formula & symmetry & case & experiment & theory & remark & result \\
\hline
Cu3Au-type PtNi$_{3}$ & - & -1% (111) biaxial strain & unstrained PtNi3 (Pm-3m): a = 3.646 Å (295 K) & PBEsol & - & lattice constant a 3.583 Å; density 13.40 g/cm³; mean distance to the nearest neighbour 2.520 Å; shortest distance from Pt to its first shell of neighbours 2.520 Å; longest distance from Pt to its first shell of neighbours 2.548 Å; strain normal to the (111) plane 0.666 % \\
InO & P4$_{1}$2$_{1}$2 & - & - & MACE-MPA-0 (machine-learned potential) & - & volume 23 Å³ per atom \\
Zr$_{9}$Pd$_{11}$ & I4/m & under 16 GPa pressure & - & PBEsol & - & density of states within about 0.4 eV of the Fermi level 0.845 states/eV per atom \\
Ni$_{7}$Zn$_{3}$ & C2/m & FM & - & HSE06 & - & density of states within about 0.4 eV of the Fermi level 0.299 states/eV per atom; spin polarisation near the Fermi level -29.73 %; largest spin moment on one atom 0.844 μB \\
MoMn$_{3}$Pd$_{12}$ & P4/mmm & - & - & SevenNet-0 (machine-learned potential) & - & lowest optical phonon at the zone centre (negative if imaginary) 44.39 cm⁻¹ \\
Hg$_{2}$SO$_{4}$ & P2/c & - & - & LDA+U & - & hole mass (harmonic mean over directions) 0.498 m_e \\
Mn$_{2}$CoZnC & P4/mmm & - & - & PBEsol & - & Poisson's ratio (Hill average) 0.389; longitudinal speed of sound in a polycrystal 5.923 km/s; transverse speed of sound in a polycrystal 2.522 km/s; elastic Debye temperature 385.2 K \\
Mn$_{5}$B$_{2}$Si & I4/mcm & - & a = 5.61, c = 10.44 Å (Cr5B3 type) & PBEsol & - & lattice constant a 5.499 Å; lattice constant c 10.13 Å; density 7.032 g/cm³; mean distance to the nearest neighbour 2.109 Å \\
TlPbCl$_{3}$ & Pnma & - & - & SCAN+rVV10 & doubtful: it includes the strain energy of another functional's geometry & formation energy -1.3 eV per atom \\
ordered Mo$_{0.5}$W$_{0.5}$O$_{3}$ & P4mm & uniaxially strained by -0.8% along [110] & - & LDA & doubtful: the gap is so narrow that the bands may be crossed or inverted & calculated band gap 0.1 eV \\
Rb3NbSe3Te & Cmc21 & Cm order with 40% unlike pairs & - & HSE06 & - & energy relative to the R3m order -0.768 meV/atom \\
LaAuZn$_{2}$Si & Imm2 & uniaxially strained by +2.4% along [100] & - & vdW-DF3-opt1 & - & density of states within about 0.2 eV of the Fermi level 0.364 states/eV per atom \\